Simulation summary

Q: What does DFT (r2SCAN) give for SrCuGe [P-6m2]?
A: The resistivity from phonons at 300 K (in the basal plane) is 15.33 μΩ cm, the resistivity from phonons at 300 K (along c) is 115.8 μΩ cm, the electron-phonon coupling constant λ is 0.406 and the electrons' mean free path at 300 K is 6.943 nm.

Q: What does DFT (r2SCAN) give for LaCuAl5 [P4/mmm]?
A: The resistivity from phonons at 300 K (in the basal plane) is 17.96 μΩ cm, the resistivity from phonons at 300 K (along c) is 31.39 μΩ cm, the electron-phonon coupling constant λ is 0.471 and the electrons' mean free path at 300 K is 7.962 nm.

Task: estimate the DFT (r2SCAN) result for YSc2Pd3 [P4/mmm].
Answer: resistivity from phonons at 300 K (in the basal plane) 12.31 μΩ cm, resistivity from phonons at 300 K (along c) 15.60 μΩ cm, electron-phonon coupling constant λ 0.360 and electrons' mean free path at 300 K 7.102 nm

Q: What does DFT-PBEsol give for Ni2Al [P-62m]?
A: The resistivity from phonons at 300 K (in the basal plane) is 9.299 μΩ cm, the resistivity from phonons at 300 K (along c) is 6.910 μΩ cm, the electron-phonon coupling constant λ is 0.181 and the electrons' mean free path at 300 K is 11.98 nm.

Q: What does DFT (r2SCAN) give for TaZrVN3 [P-6] (same cell size and shape as TaNbVN3)?
A: The resistivity from phonons at 300 K (in the basal plane) is 55.08 μΩ cm, the resistivity from phonons at 300 K (along c) is 40.87 μΩ cm, the electron-phonon coupling constant λ is 0.521 and the electrons' mean free path at 300 K is 4.660 nm.

Q: What does DFT-PBEsol give for BaCu2Sn [R-3m] (same cell size and shape as BaAu2Sn)?
A: The resistivity from phonons at 300 K (in the basal plane) is 34.98 μΩ cm, the resistivity from phonons at 300 K (along c) is 161.5 μΩ cm, the electron-phonon coupling constant λ is 0.562 and the electrons' mean free path at 300 K is 5.456 nm.

Task: estimate the DFT-PBEsol result for MgHf2Ir3 [P4/mmm] (on the lattice of MgNb2Ir3).
Answer: resistivity from phonons at 300 K (in the basal plane) 11.67 μΩ cm, resistivity from phonons at 300 K (along c) 11.69 μΩ cm, electron-phonon coupling constant λ 0.562 and electrons' mean free path at 300 K 10.96 nm

Q: What does DFT-PBEsol give for Co2AlGe2 [P-3m1] (same cell size and shape as Co2AlSi2)?
A: The resistivity from phonons at 300 K (in the basal plane) is 9.055 μΩ cm, the resistivity from phonons at 300 K (along c) is 13.06 μΩ cm, the electron-phonon coupling constant λ is 0.190 and the electrons' mean free path at 300 K is 15.75 nm.

Task: estimate the DFT-PBEsol result for RhPdZnAl [P4mm] (on the lattice of RhPdZnGa).
Answer: resistivity from phonons at 300 K (in the basal plane) 7.005 μΩ cm, resistivity from phonons at 300 K (along c) 9.703 μΩ cm, electron-phonon coupling constant λ 0.196 and electrons' mean free path at 300 K 23.22 nm

Q: What does DFT (r2SCAN) give for W2Ti2GeSi7 [P4mm]?
A: The resistivity from phonons at 300 K (in the basal plane) is 16.54 μΩ cm, the resistivity from phonons at 300 K (along c) is 27.88 μΩ cm, the electron-phonon coupling constant λ is 0.366 and the electrons' mean free path at 300 K is 9.750 nm.

Task: estimate the DFT-PBEsol result for D022 TaNi3 [I4/mmm].
Answer: resistivity from phonons at 300 K (in the basal plane) 8.471 μΩ cm, resistivity from phonons at 300 K (along c) 12.40 μΩ cm, electron-phonon coupling constant λ 0.153 and electrons' mean free path at 300 K 14.73 nm

Q: What does DFT (r2SCAN) give for ZrCoGa5 [P4/mmm]?
A: The resistivity from phonons at 300 K (in the basal plane) is 13.39 μΩ cm, the resistivity from phonons at 300 K (along c) is 35.85 μΩ cm, the electron-phonon coupling constant λ is 0.373 and the electrons' mean free path at 300 K is 8.980 nm.

Task: estimate the DFT-PBEsol result for NbPdAl [I4mm] (same cell size and shape as NbPdGa).
Answer: resistivity from phonons at 300 K (in the basal plane) 11.39 μΩ cm, resistivity from phonons at 300 K (along c) 13.93 μΩ cm, electron-phonon coupling constant λ 0.190 and electrons' mean free path at 300 K 15.77 nm

Q: What does DFT (r2SCAN) give for Ti4SbN2S [P-6m2]?
A: The resistivity from phonons at 300 K (in the basal plane) is 29.65 μΩ cm, the resistivity from phonons at 300 K (along c) is 41.92 μΩ cm, the electron-phonon coupling constant λ is 0.511 and the electrons' mean free path at 300 K is 4.938 nm.

Task: estimate the DFT-PBEsol result for HfGe [P63/mmc] (hexagonal wurtzite as starting point) (remark: doubtful).
Answer: resistivity from phonons at 300 K (in the basal plane) 47.92 μΩ cm, resistivity from phonons at 300 K (along c) 14.49 μΩ cm, electron-phonon coupling constant λ 0.123 and electrons' mean free path at 300 K 24.61 nm
In experiments on HfGe (Pnma), the resistivity is 160 μΩ cm (polycrystal, 293 K, four-probe).

Q: What does DFT (r2SCAN) give for Hf3TiC2Ge2 [P3m1]?
A: The resistivity from phonons at 300 K (in the basal plane) is 25.85 μΩ cm, the resistivity from phonons at 300 K (along c) is 34.87 μΩ cm, the electron-phonon coupling constant λ is 0.560 and the electrons' mean free path at 300 K is 5.437 nm.

Q: What does DFT (r2SCAN) give for Y2GaTe [R-3m] (same cell size and shape as La2GaTe)?
A: The resistivity from phonons at 300 K (in the basal plane) is 63.54 μΩ cm, the resistivity from phonons at 300 K (along c) is 364.1 μΩ cm, the electron-phonon coupling constant λ is 0.539 and the electrons' mean free path at 300 K is 3.486 nm.

Q: What does DFT-PBEsol give for SrRu2Ge2 [I4/mmm]?
A: The resistivity from phonons at 300 K (in the basal plane) is 27.66 μΩ cm, the resistivity from phonons at 300 K (along c) is 32.62 μΩ cm, the electron-phonon coupling constant λ is 0.210 and the electrons' mean free path at 300 K is 9.475 nm.

Q: What does DFT (r2SCAN) give for MgSc3Ru2 [P4/mmm]?
A: The resistivity from phonons at 300 K (in the basal plane) is 13.16 μΩ cm, the resistivity from phonons at 300 K (along c) is 10.23 μΩ cm, the electron-phonon coupling constant λ is 0.236 and the electrons' mean free path at 300 K is 11.19 nm.

Q: What does DFT-PBEsol give for ReO3 [P6322]?
A: The resistivity from phonons at 300 K (in the basal plane) is 15.89 μΩ cm, the resistivity from phonons at 300 K (along c) is 12.58 μΩ cm, the electron-phonon coupling constant λ is 0.188 and the electrons' mean free path at 300 K is 17.03 nm.
Experimentally, ReO3 (Pm-3m) has a resistivity of 9.2 μΩ cm (295 K).

Q: What does DFT (r2SCAN) give for HfTi2Zn [P4/mmm]?
A: The resistivity from phonons at 300 K (in the basal plane) is 37.87 μΩ cm, the resistivity from phonons at 300 K (along c) is 98.10 μΩ cm, the electron-phonon coupling constant λ is 0.532 and the electrons' mean free path at 300 K is 2.554 nm.

Q: What does DFT (r2SCAN) give for La3Al4Ge2 [P-62m] (remark: doubtful)?
A: The resistivity from phonons at 300 K (in the basal plane) is 108.3 μΩ cm, the resistivity from phonons at 300 K (along c) is 27.89 μΩ cm, the electron-phonon coupling constant λ is 0.232 and the electrons' mean free path at 300 K is 8.862 nm.

Q: What does DFT (r2SCAN) give for TiNbSiC [P-3m1]?
A: The resistivity from phonons at 300 K (in the basal plane) is 18.03 μΩ cm, the resistivity from phonons at 300 K (along c) is 42.66 μΩ cm, the electron-phonon coupling constant λ is 0.433 and the electrons' mean free path at 300 K is 6.371 nm.

Task: estimate the DFT (r2SCAN) result for Ag2LaAs2 [P-3m1].
Answer: resistivity from phonons at 300 K (in the basal plane) 25.56 μΩ cm, resistivity from phonons at 300 K (along c) 26.34 μΩ cm, electron-phonon coupling constant λ 0.357 and electrons' mean free path at 300 K 6.676 nm